DFT results

Crystal; Space group; System; Method; Remark; Highest phonon wavenumber at q = 0 (without LO–TO splitting) [cm⁻¹]; experimental value
rhombohedral B2KO6Ta; R-3; -; DFT (r2SCAN); without LO-TO splitting; 1241; -
trigonal AlGaIn2N4; P3m1; -; DFT-PBEsol; without LO-TO splitting; 745; -
ZrPtNi4; F-43m; -; N12; without LO-TO splitting; 373; -
tetragonal As3GaIn4P2; I-4m2; -; GFN1-xTB (tight binding); without LO-TO splitting; 350; -
cubic GaIrRuV; F-43m; 1.5 GPa; DFT-PBEsol; without LO-TO splitting; 226; -
tetragonal As2Ga4PSb; I-4; uniaxially strained by -2% along [110]; LC-ωPBE; without LO-TO splitting; 388; -
orthorhombic CSi; Imm2; +1.5% (001) biaxial strain; DFT-PBEsol; without LO-TO splitting; 881; unstrained CSi (3C (zinc blende), F-43m): highest zone-centre phonon = 797.5 cm⁻¹ (292 K, FTIR reflectance)
monoclinic C4CdN4PbS4; C2; -; hybrid DFT (HSE06); without LO-TO splitting; 2109; -
orthorhombic CrTi2; Cmcm; 4 GPa; DFT-PBEsol; without LO-TO splitting; 278; -
Cd5S4Se; R3m; -; hybrid DFT (HSE06); without LO-TO splitting; 294; -
C15 ZrCr2; Fd-3m; -; DFT-PBEsol; without LO-TO splitting; 348; -
monoclinic As2Fr2Ga2O; C2/m; -; r²SCAN+D3(BJ); without LO-TO splitting; 639; -
cubic Hf3Sb; Pm-3n; in the Ti3Sb lattice; DFT-PBEsol; without LO-TO splitting; 224; -
tetragonal CaCsF4Tl; I4mm; -; hybrid DFT (HSE06); without LO-TO splitting; 388; -
orthorhombic Al3AsGaSb3; Pmm2; +1.5% biaxial (100) strain at constant perpendicular cell length; hybrid DFT (HSE06); without LO-TO splitting; 340; -
orthorhombic Nb2P4TaW; Pmm2; -; DFT-PBEsol; without LO-TO splitting; 414; -
AlBP2; P-4m2; at 12 GPa; PET-MAD-S 1.6 (machine-learned potential); without LO-TO splitting; 745; -
cubic AlO4Ta; F-43m; in the AlVO4 lattice; hybrid DFT (HSE06); without LO-TO splitting; 1271; -
ZnCd2SSe2; P3m1; -; DFT (r2SCAN); without LO-TO splitting; 240; -
orthorhombic RhW; Pmma; -1.2% (010) biaxial strain; DFT-PBEsol; without LO-TO splitting; 239; -
hexagonal CMgN2; P63/mmc; shear strain of +2.25% between the [1-100] and [0001] directions; DFT-PBEsol; without LO-TO splitting; 2256; -
hexagonal B4CaY; P6/mmm; -; DFT-PBEsol; without LO-TO splitting; 625; -
SbNTe; P21/c; +2% biaxial strain in the (001) plane; PET-OMat-S+D3(BJ) (machine-learned potential); "doubtful: it relaxed to a cell whose proportions differ from the given one's by over 8%; without LO-TO splitting"; 2408; -
Mo2Ru3Ni; P-6m2; -; HSEsol; without LO-TO splitting; 297; -